Simulation summary

r2SCAN run on intermetallic RbKSn₂ (C2/c) finished: crystal density = 3.56 g/cm³, energy relative to competing phases = 10 meV per atom, crystal binding energy relative to isolated atoms = 2.39 eV/atom
r2SCAN+rVV10 run on Sb₂S₃ (C2) finished: crystal density = 4.34 g/cm³, energy relative to competing phases = 41 meV per atom, crystal binding energy relative to isolated atoms = 3.24 eV/atom; vs experiment: Sb2S3 (Pnma): cohesive energy 3.12 eV per atom (heats of formation); Sb2S3 (stibnite, Pnma): density 4.63 g/cm³ (specific gravity of mineral)
r2SCAN run on RbBiOF₂ (P4/nmm) finished: E_form = -2.3 eV/atom
r2SCAN run on barium lanthanum palladium oxide (BaLa₂PdO₅) (P4/mbm) finished: net magnetization = 0.0 Bohr magnetons per atom
r2SCAN run on OsGe2 (C2/m) finished: net magnetization = 0.0 Bohr magnetons per atom
G0W0 from HSE06 run on MoO3 (P4/nmm), start: HSE06 finished: min. E_g^dir (G0W0, HSE06 start) = 1.01 eV, minimum direct gap minus fundamental gap (G0W0 on HSE06) = 0.00 eV; vs experiment: MoO3 (orthorhombic alpha-MoO3, Pnma): smallest direct gap 3.2 eV (nanostructure, diffuse reflectance spectroscopy)
r2SCAN run on yttrium tungsten oxide (Y₆WO₁₂) (R3̄) finished: atomic volume = 14 Å³ per atom; vs experiment: volume 13.45 Å³/atom (diffraction)
r2SCAN run on Ta₄GeB₄C (R3m) finished: net magnetization = 0.0 Bohr magnetons per atom